Simulation summary

[N12-SX] tellurium trioxide (space group C2/m), sheet, 3-layer-thick film: calculated energy band gap = 4.38 eV [experiment: bulk TeO3 (VF3-type rhombohedral (phase I, beta-TeO3), R-3c): band gap 3.25 eV (powder)]
[DFT (LDA)] (001)-oriented Zn4Pd2Ba3 surface (space group C2/m), 8.8 Å thick layer: calculated energy band gap = 0.00 eV